Simulation summary

- Na2HfO3 (space group C2/c): DFT-HSE06 theoretical minimum vertical band gap 5.137 eV
- orthorhombic Ga3AlPAs3 (space group Amm2, #38), under biaxial strain of -0.75% in the (001) plane: DD-PBE0 theoretical minimum vertical band gap 1.508 eV
- wurtzite indium antimonide: DFT-HSE06 theoretical minimum vertical band gap 0.272 eV [measured: InSb (zinc blende, F-43m): band gap = 0.24 eV]
- Ba2LaTaO6 (space group I4/m): BLYP theoretical minimum vertical band gap 3.778 eV
- trigonal germanium monosulfide (GeS) (space group P3m1, #156), (0001) biaxial strain, ε∥ = +2%, ε⊥ = 0: rev-vdW-DF2 theoretical minimum vertical band gap 1.351 eV [measured: unstrained GeS (Pnma): smallest direct gap = 1.6 eV (single crystal, room-temperature absorption)]
- scheelite strontium tungstate (space group I4_1/a, #88), -0.75% [110] uniaxial strain: DFT-HSE06 theoretical minimum vertical band gap 6.062 eV
- GeSi2C3 (space group Cm): DFT-HSE06 theoretical minimum vertical band gap 2.713 eV
- Pb6CdTe7 (space group I4/mmm): HISS+SOC theoretical minimum vertical band gap 0.383 eV
- monoclinic Mg2CdZnSe4 (space group Cm, #8): DD-r²SCANH theoretical minimum vertical band gap 3.252 eV
- delafossite CuAlO2 (space group R-3m): BEEF-vdW theoretical minimum vertical band gap 2.805 eV
- rhombohedral Pb3SnO6 (space group R-3, #148), +2% [11-20] uniaxial strain: TM theoretical minimum vertical band gap 1.552 eV
- KLiSe6At2 (space group R3): PBE0 theoretical minimum vertical band gap 2.487 eV
- ε-indium monoselenide, +0.8% [0001] uniaxial strain: HSE06+D3 theoretical minimum vertical band gap 1.278 eV [measured: unstrained InSe (P-6m2): band gap = 1.31 eV (4 K, near-band-edge photoluminescence peak)]
- orthorhombic zinc silicate (Zn2SiO4) (space group Pbam, #55): DFT-HSE06 theoretical minimum vertical band gap 4.309 eV [measured: Zn2SiO4 (willemite, R-3): band gap = 5.4 eV]
- rhombohedral Y2PdZnO6 (space group R-3, #148): PBEsol+SOC theoretical minimum vertical band gap 1.666 eV
- orthorhombic BaF2 (space group Pnma): DFT-HSE06 theoretical minimum vertical band gap 9.147 eV [measured: BaF2 (Fm-3m): smallest direct gap = 11.0 eV (far-UV reflectance)]